Calculated properties

Calculations on rhombohedral BeWN$_{2}$ [R3m, no. 160] with DFT-r2SCAN yield a volume of 8.9 Å³ per atom.

Calculations on Ge3TeI2Br2 [P-3m1] with r²SCAN+rVV10 yield a minimum optical phonon frequency at q = 0 of -68 cm^-1 and a highest phonon frequency at Γ with the non-analytical term correction of 197 cm^-1.

With DFT-HSE06, we obtain for trigonal SrGaGeH [P3m1, no. 156] a calculated band gap E$_{g}$ of 1.02 eV.

Calculations on ScAcO3 [Imma] with DFT-r2SCAN yield a volumetric mass density of 7.66 g/cm³, a formation energy ΔE$_{cp}$ relative to the most competing phases of -90 meV atom⁻¹ and an E$_{coh}$ of 7.03 eV atom⁻¹.

Calculations on cubic BaTiO$_{3}$ [Pm$\bar{3}$m, no. 221] with DFT-HSE06 yield a volume of 12.6 Å³ per atom. Experimentally, BaTiO3 (Pm-3m) has a volume of 12.89 Å³/atom (diffraction).

Calculations on orthorhombic Li$_{2}$HPO$_{4}$ [Pmn2$_{1}$, no. 31] with DFT-r2SCAN yield a d$_{h}$ of 10.6 pC/N, an algebraically smallest principal piezoelectric strain constant under a polar-axis field of -6.7 pC/N, a max. piezoelectric shear coefficient d$_{shear}$ of 22.6 pC/N and a maximum thickness-shear electromechanical coupling coefficient k² of 17.8 %.

With DFT-r2SCAN, we obtain for KPd6B2 [P-31m] a ΔH$_{f}$ of -0.08 eV atom⁻¹.

With PBEsol, Reuss's bound at 300 K, we obtain for cubic Li$_{2}$LaIn [Fm$\bar{3}$m, no. 225] a bulk modulus in the Reuss approximation at 300 K calculated with the PBEsol functional of 38.9 GPa.

With r²SCAN, for the best-conducting or the mean polarisation, we obtain for hexagonal ThRu$_{3}$Si$_{2}$ [P6/mmm, no. 191] an E$_{pl}$ of the lowest plasmon mode (best-conducting or average polarization) of 17.42 eV.

Calculations on LiNbO3-type ZnTiO3 [R3c] (temperature: 300) with DFT-r2SCAN yield a lattice thermal conductivity κ$_{L}$ in the c direction at 300 K from the phonon BTE with the r2SCAN functional of 5.71 W/(m·K).

Calculations on monoclinic RbNaNb$_{2}$O$_{6}$ [Pm, no. 6] with DFT-r2SCAN yield a volume of 13.1 Å³ per atom.

With DFT-r2SCAN, we obtain for LaSi [Cmcm] a maximum atomic magnetic moment μ$_{max}$ of 0.16 μB, a saturation magnetization of 0.00 T, an abs(P(E$_{F}$)) of 0.0 % and a ferromagnetic stabilization energy relative to the lowest competing magnetic order of -13.9 meV per magnetic atom.

Calculations on orthorhombic CaCl$_{2}$ [Pbcn, no. 60] with r²SCAN+rVV10 yield a lowest optical phonon frequency of 48 cm^-1 and a width of the negative-permittivity region between 30 and 330 cm⁻¹ of 75 cm^-1.

With DFT-r2SCAN, we obtain for α-PbO2-type GeO$_{2}$ a DOS effective mass of electrons m$_{de}$ of 0.25 m_e, a m*$_{e}$ along the lightest axis of 0.24 m_e, a heaviest principal electron mass of 0.26 m_e, an energy separation to the next conduction band at the CBM of 3.95 eV, a hole density-of-states effective mass of 4.83 m_e and a hole effective mass in the lightest direction of 0.92 m_e.

Calculations on rhombohedral InZrS$_{2}$ [R3m, no. 160] with r²SCAN, from the optical spectrum yield a Drude plasma energy ħω_p of 3.68 eV.

Calculations on PbLaO2Br [Cmcm] (start: r²SCAN) with GW (G0W0 from r²SCAN) yield a calculated band gap E$_{g}$ of 4.45 eV.

Calculations on SbSeI [P3m1] with DFT-HSE06 yield a calculated band gap E$_{g}$ of 1.59 eV. Experiment gives SbSeI (Pnma) an optical gap of 1.66 eV (single crystal, 300 K, optical transmission).

With r²SCAN, from the elastic constants, we obtain for trigonal Al$_{2}$UO$_{6}$ [P$\bar{3}$1m, no. 162] a longitudinal sound velocity v$_{l}$ (polycrystalline average) of 7.33 km/s, a polycrystalline shear wave velocity v$_{s}$ of 3.96 km/s and a Debye temperature (T$_{D}$) derived from the elastic tensor of 598 K.

With DFT-r2SCAN, we obtain for hexagonal Na$_{2}$O$_{2}$ [P$\bar{6}$2m, no. 189] a DOS effective mass of electrons m$_{de}$ of 0.85 m_e, a m*$_{e}$ along the lightest axis of 0.40 m_e, a heaviest principal electron mass of 1.29 m_e, an energy separation to the next conduction band at the CBM of 0.62 eV, a hole density-of-states effective mass of 5.84 m_e and a hole effective mass in the lightest direction of 2.17 m_e.

Calculations on cubic LiAg$_{3}$Br$_{4}$ [Pm$\bar{3}$m, no. 221] with r²SCAN+rVV10 yield a DOS effective mass of electrons m$_{de}$ of 0.23 m_e, a m*$_{e}$ along the lightest axis of 0.23 m_e, a heaviest principal electron mass of 0.23 m_e, an energy separation to the next conduction band at the CBM of 0.72 eV, a hole density-of-states effective mass of 2.46 m_e and a hole effective mass in the lightest direction of 0.73 m_e.

Calculations on triclinic In$_{2}$(BF$_{4}$)F [P$\bar{1}$, no. 2] with DFT-r2SCAN yield a calculated E$_{P}$ at the smallest direct gap of 1.26 eV.

With DFT-PBE, we obtain for Li2TiZn3 [P4/mmm] a volume of 15.0 Å³ per atom.

With DFT-r2SCAN, we obtain for orthorhombic LiMgF$_{3}$ [Pna2$_{1}$, no. 33] a ΔH$_{f}$ of -3.53 eV atom⁻¹.

With r²SCAN, averaged at 300 K, we obtain for scheelite-type LaAsO$_{4}$ an avg. m$_{h}$* of 6.43 m_e.

Calculations on trigonal Hf$_{2}$In$_{3}$C [P$\bar{3}$m1, no. 164] with r²SCAN+rVV10 yield a net spin moment of 0.00 μ_B/atom.

With Boltzmann equation in PET-MAD, on a structure that the potential relaxed and DFT didn't, we obtain for iridarsenite (IrAs$_{2}$) (temperature: 300) a κ$_{C}$/(κ$_{P}$ + κ$_{C}$) at 300 K (phonon BTE, ML potential) of 0.0 %, a fraction of the scattering of heat-carrying phonons arising from four-phonon (4ph) processes at 300 K in a Boltzmann transport calculation with a machine learning interatomic potential (MLIP) of 2 % and a phonon MFP at 50% of cumulative κ$_{L}$ at 300 K from the Boltzmann transport equation with an MLIP of 121.3 nm.

With DFT-r2SCAN, we obtain for Ca2Ti3O8 [R-3m] a ΔH$_{f}$ of -3.37 eV atom⁻¹.

With DFT-r2SCAN, we obtain for monoclinic Rb$_{2}$Ba$_{2}$CeO$_{5}$ [C2, no. 5] a volume of 20.3 Å³ per atom.

Calculations on orthorhombic BSeBr [Pnma, no. 62] with r²SCAN+D4 yield a ΔH$_{f}$ of -0.31 eV atom⁻¹.

With DFT-r2SCAN, we obtain for thiospinel CuRh$_{2}$S$_{4}$ a r2SCAN electron-phonon resistivity at 300 K in the lowest-resistivity direction of 206.59 μΩ-cm, a resistivity anisotropy ρ$_{max}$/ρ$_{min}$ (r2SCAN) of 1, an electrical resistivity due to phonon scattering at 77 K, calculated with Ziman's formula and the r2SCAN functional of 31.41 μΩ-cm, a phonon-limited (1/ρ)(dρ/dT) at T = 300 K of 0.374 % per K, a r2SCAN Drude scattering time τ at 300 K of 6.6 fs and a plasma energy ħω_p (r2SCAN) of 1.90 eV.

With DFT-r2SCAN, we obtain for trigonal CdZn$_{4}$S$_{5}$ [P3m1, no. 156] a calculated band gap E$_{g}$ of 1.97 eV. Experimentally, CdZn4S5 (alloy, F-43m) has a band gap of 3.25 eV (film, 190 nm, optical absorption).

With Boltzmann equation in PET-MAD, on a structure that the potential relaxed and DFT didn't, we obtain for tetragonal Ba$_{4}$GeTe$_{2}$ [I$\bar{4}$2d, no. 122] (temperature: 300) a κ$_{C}$/(κ$_{P}$ + κ$_{C}$) at 300 K (phonon BTE, ML potential) of 19 %, a fraction of the scattering of heat-carrying phonons arising from four-phonon (4ph) processes at 300 K in a Boltzmann transport calculation with a machine learning interatomic potential (MLIP) of 11 % and a phonon MFP at 50% of cumulative κ$_{L}$ at 300 K from the Boltzmann transport equation with an MLIP of 11.7 nm.